Simulation summary

xenotime HoPO4 | vdW-DF-cx (remark: without LO-TO splitting) | highest zone-center phonon frequency: 1038 cm⁻¹ [observed: highest zone-centre phonon 1057 cm⁻¹ (Raman)]